Computed values

compound  space group  method  B0 [GPa]  experimental value
CsTlO2  P6_3/mmc, hexagonal  DFT (r2SCAN)  80  -
PbMn2O6  P-31m, trigonal  DFT (r2SCAN)  183  -
LiAu2Ga2  Pmmn, orthorhombic  r2SCAN+rVV10  88  -
L12 VPd3  -  DFT (r2SCAN)  183  VPd3 (I4/mmm): bulk modulus = 180.3 GPa (ultrasonic sound velocities at 10 MHz)
ScCuIn2  Cmcm, orthorhombic  DFT (PBEsol)  87  -
Dy3Rh7Si4  C2/m  DFT (r2SCAN)  174  -
Bi(TeO3)I  P2_1/c, monoclinic  r2SCAN+rVV10  29  -
ScMn6Si6  P6/mmm, hexagonal  DFT (r2SCAN)  163  -
Na3GaF6  P21/c  DFT (r2SCAN)  55  -
TlHoTe4  P4/nbm  DFT (r2SCAN)  34  -
La11V4O26  P-1, triclinic  DFT (r2SCAN)  94  -
spinel ZnFe2O4  Fd-3m, cubic  DFT (r2SCAN)  183  bulk modulus = 174 GPa (powder, synchrotron X-ray diffraction in He or Ne)